Crystal; Space group; Case; measured; Functional; Remark; Result
rhombohedral In2 Se1 Te1; R3m; freestanding sheet, 2L; -; PBE+D3(BJ); -; cleavage energy 0.3 J m⁻²
Sn2GeSi5; Amm2; -; -; DFT-PBEsol; -; ΔH_f 0.1 eV/atom
trigonal Mo4 S1 Se7; P3m1; neutral molybdenum vacancy (site 1 of 4), cell size N_atoms = 36; -; PBE+D3(BJ); -; "average outward movement of the atoms coordinating the defect site 0.031 angstrom; maximum host-atom displacement 0.178 angstrom"
antiperovskite Na3OCl; -; phosphorus incorporated on the oxygen sublattice, 25% P-doped; -; mBJ; -; "M_tot per cell 1 μB; largest local magnetic moment (spin contribution) 0.459 μB"
rhombohedral Sb1 Sc1 Se2 Te1; R3m; freestanding sheet, 2L; -; hybrid DFT (HSE06); doubtful: the step to a band edge, which was taken from another method's bands, may not hold here; WF 6.3 eV
monoclinic Ge3 Pb1 S1 Se2 Te1; Pm; -; -; DFT-PBE; doubtful: it includes the strain energy of another functional's geometry; energy relative to the composition-weighted average of PbGe3SSe3 and PbGe3STe3 in their Pm forms -0.394 meV per atom
lithium hydroxide; -; freestanding sheet; -; PBE+D3(BJ); -; "computed largest energy gap near the Fermi level 4.523 eV; computed energy gap between occupied and unoccupied states 4.523 eV"
2H-ScCuO2; P63/mmc; -; volume 12.74 Å³/atom (290 K, diffraction); r2SCAN+D3(BJ); -; volume 13 Å^3/atom
half-Heusler ScNiSb; -; -; a = 6.07 Å (X-ray diffraction); DFT-PBE; -; lattice parameter a 6.119 angstrom
(001)-oriented tetragonal Mg4 O1 Sb2 surface; I4/mmm; d_slab = 21.6 Å; -; DFT (r2SCAN); -; computed direct gap E_g,dir 0.729 eV
MgO; F-43m; (110) surface, 8.2 Å film; MgO (Fm-3m): electron affinity 1 eV; DFT-PBEsol; -; electron affinity 2.7 eV
(100)-oriented orthorhombic Ge1 O4 Sn1 surface; Cmmm; d_slab = 6.5 Å; -; HSE06@PBE; -; ionization energy 9.5 eV
ZrTiO4; Pmc21; (110) surface, 3.6 Å film; -; DFT-PBE; -; electron affinity 3.6 eV
In3Al3P3Sb2As; P31m; (10-10) surface, 6.3 Å film; -; B3LYP; -; computed band-gap energy 1.6 eV
Ge6SiC; P3m1; (11-20) surface, 3.8 Å film; -; DFT-PBEsol; -; surface energy per unit area 0.7 J m⁻²
triclinic Al2 As5 B1 In2; P1; -; -; HSE06@PBE; -; "computed largest energy gap near the Fermi level 1.041 eV; computed energy gap between occupied and unoccupied states 1.041 eV"